Calculated properties

| Formula | Space group | System | Functional | Remark | Result | measured |
|---|---|---|---|---|---|---|
| Al₇Au₄Cu₃O₁₄ | R3̄m | - | HSE06 | - | calculated band gap 1.83 eV | - |
| NaHfO₅As | Pna2₁ | - | r2SCAN | - | shear modulus 40 GPa; Young's modulus 88 GPa | - |
| MgHf18N12S15 | Cm | - | r2SCAN | - | density 8.72 g/cm³; energy above competing phases 34 meV/atom; cohesive energy 6.61 eV/atom; states at Fermi level 0.25 per eV per atom | - |
| SrLaSc3RuSn2 | P4mm | - | r2SCAN | - | formation energy -0.73 eV/atom | - |
| Sn₂Ni₂Mn | P3̄m1 | - | r2SCAN | - | bulk modulus 117 GPa | - |
| Sn₂Ti₃CsSb₃ | P6/mmm | - | r²SCAN+rVV10 | - | net magnetic moment 0.00 μB/atom | - |
| In₁₄Mg₉GeS₃₂ | Cmm2 | (001)-oriented surface | r2SCAN | - | surface energy 0.52 J/m2 | - |
| Ta₂Mn₄O₉ | P3̄c1 | - | r²SCAN+U | - | largest atomic moment 4.22 μB; magnetisation 0.00 T; lead of parallel spins over the best other order -40 meV per magnetic atom | ordered moment = 4.8 μB (trigonal corundum-derived, for Mn, 1 K, powder neutron diffraction) |
| BeSb2 | C2/c | - | HSE06 | - | calculated least direct gap 0.71 eV; calculated band gap with spin-orbit coupling 0.40 eV | - |
| SnZnO₂ | Pnnm | - | r2SCAN | - | formation energy -1.42 eV/atom | - |
| Pd₂Y₂O₇ | Fd3̄m | Ca-for-Y substitution | r²SCAN+rVV10, against HSE06's band edges | - | dopant acceptor level above the valence-band top 0.31 eV; defect's deepest level, from the nearer band edge 0.31 eV | - |
| ScMg₂CaSrLiN₄ | P2₁/m | - | r2SCAN | - | volume 13.6 Å³/atom | - |
| Heusler InTiCu₂ | Fm3̄m | (110)-oriented surface | r2SCAN | - | surface energy 1.54 J/m2 | - |
| LN-type zinc metatitanate | - | - | HSE06 | - | calculated least direct gap 4.64 eV | ZnTiO3 (R-3): band gap = 3.1 eV |
| inverse spinel nickel gallate | Imma | (121)-oriented surface | r2SCAN | - | surface energy 1.65 J/m2 | - |
| Li3Cd2NbO6 | Fddd | - | r2SCAN | - | density 5.57 g/cm³; energy above competing phases 79 meV/atom; cohesive energy 4.62 eV/atom | - |
| FrRbS | P-62m | - | rev-vdW-DF2 | - | net magnetic moment 0.00 μB/atom | - |
| BeSiB₂As₄ | I4̄ | - | r²SCAN+rVV10 | - | formation energy -0.14 eV/atom | - |
| Mo₃As | P4/nmm | - | r2SCAN | - | bulk modulus 173 GPa | - |
| AgBa₃N | Pm3̄m | (100)-oriented surface | PBEsol | perhaps lowered by a distortion | surface energy 0.26 J/m2 | - |
| BiInO3 | Pnma | - | HSE06 | - | calculated band gap 3.18 eV | - |
| ordered BaGe₁.₅Si₀.₅ | P3̄m1 | - | r²SCAN+rVV10 | - | bulk modulus 51 GPa | - |
| GaKSe₂ | I4̄m2 | - | r²SCAN+rVV10 | - | formation energy -1.07 eV/atom | - |
| HgZnSe2 | I-42d | - | r²SCAN+rVV10 | - | density 6.92 g/cm³; energy above competing phases 17 meV/atom; cohesive energy 2.48 eV/atom | - |
| InScTe₂ | R3̄m | - | r²SCAN+rVV10 | - | bulk modulus 37 GPa | - |
| Fe2MoO6 | P42/mnm | - | r²SCAN+U | - | bulk modulus 206 GPa | - |
| La₃N₄H₃ | Fm3̄m | - | r2SCAN | - | volume 14.7 Å³/atom | - |
| Mo₂VSi₆ | Immm | - | OFR2 | - | density 5.81 g/cm³; states at Fermi level 0.32 per eV per atom | - |
| HfGaSe₃ | P6₃/mmc | - | HSE06 | - | calculated least direct gap 1.94 eV; calculated band gap with spin-orbit coupling 0.84 eV | - |
| MoZr₂Y₁₂NaO₂₄ | R3̄ | - | HSE06 | - | calculated band gap 3.21 eV | - |
| HfMgS₂ | P6₃/mmc | - | r2SCAN | - | shear modulus 73 GPa; Young's modulus 180 GPa | - |
| AlCuTeS | Cc | - | HSE06 | - | calculated band gap 2.51 eV | - |